Q: What does LDA give for PbZnCa (P6_3mc) (P = 0.5 GPa)?
A: The softest optical mode frequency at q = 0 (negative if unstable) is 71.78 cm-1.

Task: estimate the HSE06 result for Ag4CaP2 (Cmmm) (biaxial ε∥ = +1.6%, (001) plane).
Answer: softest optical mode frequency at q = 0 (negative if unstable) 60.93 cm-1

Task: estimate the r²SCAN+D3(BJ) result for rutile germanium oxide (P4_2/mnm) (+2% strain along [110], no Poisson relaxation).
Answer: softest optical mode frequency at q = 0 (negative if unstable) 171.1 cm-1, orientationally averaged electronic relative permittivity εr,∞ 4.044 and directionally averaged long-wavelength refractive index 2.011
In the lab, unstrained GeO2 (P42/mnm) shows an electronic permittivity of 4.4 (along c). In the lab, unstrained GeO2 (tetragonal, rutile, P42/mnm) shows a refractive index of 2.05.

Task: estimate the PBEsol result for Ga5PAsSb3 (R3m).
Answer: softest optical mode frequency at q = 0 (negative if unstable) 34.78 cm-1

Q: What does r²SCAN give for RhPtB2 (I-4m2) (P = 3 GPa)?
A: The softest optical mode frequency at q = 0 (negative if unstable) is 120.3 cm-1.

Task: estimate the r²SCAN result for AlB4N5 (R3m) (biaxial ε∥ = -1%, (0001) plane).
Answer: softest optical mode frequency at q = 0 (negative if unstable) 182.6 cm-1, average lattice thermal conductivity at 300 K 225.3 W/(m K), κL perpendicular to c at 300 K 294.2 W/(m K) and average lattice thermal conductivity of the isotopically pure crystal at 300 K 278.5 W/(m K)

Q: What does r²SCAN give for AgTi2B2 (Cmmm)?
A: The softest optical mode frequency at q = 0 (negative if unstable) is 145.3 cm-1.

Q: What does MACE-MPA-0 (machine-learned potential) give for Ni2ZrGe (P6_3/mmc)?
A: The softest optical mode frequency at q = 0 (negative if unstable) is 103.0 cm-1.

Q: What does PBEsol give for Cu2Ag2SnSb (P4mm)?
A: The softest optical mode frequency at q = 0 (negative if unstable) is 62.56 cm-1.

Q: What does PET-MAD-S 1.6 (machine-learned potential) give for Ag2CaGe2 (I4/mmm) ([110] axis strained uniaxially by -1%)?
A: The softest optical mode frequency at q = 0 (negative if unstable) is 61.70 cm-1.

Task: estimate the LDA result for MgCu2Se2 (P-3m1).
Answer: softest optical mode frequency at q = 0 (negative if unstable) 91.85 cm-1

Q: What does HSE06 give for PNO (Cc)?
A: The softest optical mode frequency at q = 0 (negative if unstable) is 212.8 cm-1.

Q: What does r²SCAN give for CdGe4Te5 (I4/mmm)?
A: The softest optical mode frequency at q = 0 (negative if unstable) is -106.2 cm-1.

Task: estimate the MACE-MPA-0 (machine-learned potential) result for PtRh2Ir (I4/mmm).
Answer: softest optical mode frequency at q = 0 (negative if unstable) 119.4 cm-1

Task: estimate the PBEsol result for Al2GaBP4 (R3m).
Answer: softest optical mode frequency at q = 0 (negative if unstable) 73.78 cm-1

Task: estimate the HSE06 result for B2 AlPd (+1.12% [110]/[001] shear strain).
Answer: softest optical mode frequency at q = 0 (negative if unstable) 221.8 cm-1